When Ga8Yb3 in Immm, No. 71 is calculated with r²SCAN, the formation energy is -0.5 eV/atom. We ran r²SCAN on SrAg in Cmcm and found that its volume is 32 Å³/atom. Experiment gives SrAg (Pnma) a volume of 31.64 Å³/atom (diffraction). When Hf10In3Sb3 in P-62m is calculated with r²SCAN, the root mean square Fermi velocity is 3.33 10⁵ m/s. When ThB2 in P6/mmm is calculated with r²SCAN, the ρ_ph(300 K) along the best-conducting direction (r2SCAN) is 12.66 micro-ohm cm, the r2SCAN electrical resistivity anisotropy ratio (max/min) is 1.16, the ρ_ph(77 K) from Ziman's formula with r2SCAN is 1.42 micro-ohm cm, the phonon-limited (1/ρ)(dρ/dT) at T = 300 K from r2SCAN is 0.46 % per K, the Drude transport lifetime τ_tr at T = 300 K is 17.4 fs and the plasma energy ħω_p (r2SCAN) is 4.49 eV. We ran r²SCAN on Zn2GeO4 in I-42d and found that its volume is 12 Å³/atom. Experiment gives Zn2GeO4 (R-3) a volume of 13.41 Å³/atom (diffraction). When Ti3Ga4 in P4/mbm is calculated with r²SCAN, the maximum on-site magnetic moment is 0.62 μB, the μ_0M_s is 0.00 T, the unsigned degree of spin polarisation at E_F is 0.0 % and the energy gain of the FM state over the most stable alternative spin configuration is -7.8 meV per magnetic atom. We ran evGW0 from r2SCAN on W2AlLiO8 in P-4m2, No. 115 and found that its minimum direct band gap (evGW0) is 7.27 eV. We ran HSE06+D3 on MoO3 in P21, No. 4 and found that its high-frequency relative permittivity is 4.70, its wavenumber of the lowest optical phonon at the Γ point is 134 cm⁻¹, its highest Γ-point phonon frequency including LO–TO splitting is 1064 cm⁻¹, its largest principal Born effective charge of Mo is 9.12 e and its maximum refractive index n over all polarization directions is 2.32. In experiments on MoO3 (Pnma), the electronic permittivity is 5.7. When RbPdTlAs2 in Cmcm is calculated with r2SCAN+rVV10, the volume is 28 Å³/atom. When Ga3Hg in Pm-3m, No. 221 is calculated with r2SCAN+rVV10, the formation energy is 0.2 eV/atom. When Ba7HgTe6 in C2/m is calculated with GGA-PBE, the maximum on-site magnetic moment is 0.23 μB, the μ_0M_s is 0.03 T, the unsigned degree of spin polarisation at E_F is 63 % and the energy gain of the FM state over the most stable alternative spin configuration is 1 meV per magnetic atom. When MgLiSCl in Pmn21, No. 31 is calculated with r²SCAN, the formation energy is -1.8 eV/atom. We ran r²SCAN on Be2Au2Sr in I4/mmm, No. 139 and found that its volume is 18 Å³/atom. When Bi2FeHf6 in P-62m, No. 189 is calculated with r²SCAN, the volume is 21 Å³/atom. When loellingite FeAs2 (temperature: 300) is calculated with Boltzmann equation in PET-OMAD (on a structure that the potential relaxed and DFT didn't), the isotropic average of the lattice thermal conductivity κ_l at 300 K from MLP-based BTE calculations is 31.50 W m-1 K-1, the BTE-calculated κ_latt in the direction of easiest heat flow at 300 K (ML interatomic potential) is 34.50 W m-1 K-1, the smallest principal value of the MLIP-based BTE lattice thermal conductivity tensor at 300 K is 29.6 W m-1 K-1, the ratio of κ_L along the most conductive direction to that along the least conductive at 300 K (Boltzmann transport, ML interatomic potential) is 1.17, the mean phonon thermal conductivity κ_ph at 300 K for isotopically pure material (Boltzmann transport, machine-learned force field) is 31.60 W m-1 K-1 and the avg. phonon linewidth/frequency (300 K, BTE, ML potential) is 0.4 %. We ran r2SCAN, of the electrons alone, at long wavelengths on ThTiO4 in I41/a and found that its refr. index is 2.191 and its refractive index anisotropy (Δn) is 0.076.